Computed values

| formula | symmetry | case | expt. | theory | remark | result |
|---|---|---|---|---|---|---|
| RbKHgTe | F4̄3m | - | - | PBEsol | - | lattice constant a 8.315 Å; density 5.232 g/cm³; mean distance to the nearest neighbour 3.600 Å |
| C6H12S2 | P-1 | - | - | HSE06+D3 | - | lattice constant a 4.581 Å; lattice constant b 9.484 Å; lattice constant c 10.26 Å; density 1.205 g/cm³; mean distance to the nearest neighbour 1.171 Å; shortest distance from S to its first shell of neighbours 1.635 Å |
| In₅PAs₄ | Imm2 | - | - | r2SCAN | - | lattice constant a 4.293 Å; lattice constant b 21.46 Å; lattice constant c 6.063 Å; density 5.380 g/cm³; mean distance to the nearest neighbour 2.611 Å; shortest distance from P to its first shell of neighbours 2.566 Å |
| La2CuAu3Sn4 | P-4m2 | +1.6% biaxial strain in the (110) plane | - | r2SCAN | - | lattice constant a 4.595 Å; lattice constant c 11.49 Å; density 9.639 g/cm³; mean distance to the nearest neighbour 2.859 Å; shortest distance from Sn to its first shell of neighbours 2.671 Å; longest distance from Sn to its first shell of neighbours 2.828 Å |
| FeGa3 | P42/mnm | - | a = 6.253, c = 6.546 Å (1.5 K, neutron powder diffraction) | HSE06 | - | lattice constant a 6.190 Å; lattice constant c 6.460 Å; density 7.112 g/cm³; mean distance to the nearest neighbour 2.354 Å; shortest distance from Fe to its first shell of neighbours 2.337 Å; longest distance from Fe to its first shell of neighbours 2.739 Å |
| TiPd₂Ag₄ | C2/m | -0.5% [010] uniaxial strain | - | r2SCAN | - | lattice constant a 9.578 Å; lattice constant b 3.707 Å; lattice constant c 6.484 Å; density 10.05 g/cm³; mean distance to the nearest neighbour 2.713 Å; shortest distance from Pd to its first shell of neighbours 2.646 Å |
| C6H8Cl6Cu2N4 | P-1 | - | a = 3.878, b = 9.271, c = 10.716 Å (single crystal, 293 K, single-crystal X-ray diffraction, on the paper's own axes) | r2SCAN+D3(BJ) | not the ground state | lattice constant a 3.810 Å; lattice constant b 9.148 Å; lattice constant c 10.69 Å; density 2.386 g/cm³; mean distance to the nearest neighbour 1.431 Å; shortest distance from Cl to its first shell of neighbours 2.077 Å |
| Ni₂AuZn | I4/mmm | (001) in-plane biaxial strain of -2.25% | - | r2SCAN | - | lattice constant a 3.751 Å; lattice constant c 7.250 Å; density 12.37 g/cm³; mean distance to the nearest neighbour 2.608 Å; shortest distance from Zn to its first shell of neighbours 2.608 Å; longest distance from Zn to its first shell of neighbours 2.652 Å |